First-principles data

At the BLYP level, CuHg2GaS4 [I-42m] shows a calculated E_gap of 0.00 eV.

According to r2SCAN+rVV10, Sc6Sn2S [P-3m1] has a calculated E_gap of 0.00 eV.

At the B3PW91 level, CsRbBrI [P4/mmm] (-2% [100] uniaxial strain) shows a calculated E_gap of 5.42 eV.

According to r2SCAN, K6ZnCdH10 [I-42m] (-1% equibiaxial strain in (001)) has a calculated E_gap of 4.06 eV.

Measurements on SrNbNO2 (perovskite, I4/mcm) find a band gap of 1.8 eV (powder, UV-vis diffuse reflectance spectroscopy). According to revPBE0, SrNbNO2 [P4/mmm] has a calculated E_gap of 1.77 eV.

According to HSE06, Pb2HgSe2Cl2 [C2/m] (lattice parameters set to Pb2HgS2Cl2 values) has a calculated E_gap of 2.57 eV.

According to r2SCAN, Nb3Ni4 [I4/mmm] (lattice parameters set to Nb3Pt4 values) has a calculated E_gap of 0.00 eV.

At the LDA level, MnP-type vanadium monosulfide (+1.6% [100] uniaxial strain) shows a calculated E_gap of 0.00 eV.